Computed values

Task: estimate the r²SCAN result for IrBiTe (Pca21).
Answer: cell volume per atom 23.6 A^3/atom

Task: estimate the BEEF-vdW result for NiGa₂S₄ (C2/m).
Answer: cell volume per atom 20.7 A^3/atom

Q: What does PET-OMat-S (machine-learned potential) give for orthorhombic tridymite (SiO2) (C2221) (+0.5% biaxial strain in the (001) plane)?
A: The cell volume per atom is 15.8 A^3/atom.
When unstrained SiO2 (C2221) is measured, the volume is 15.08 Å³/atom (diffraction).

Task: estimate the PBEsol+D3 result for ordered AgInSe₁.₅Te₀.₅ (C2).
Answer: cell volume per atom 28.3 A^3/atom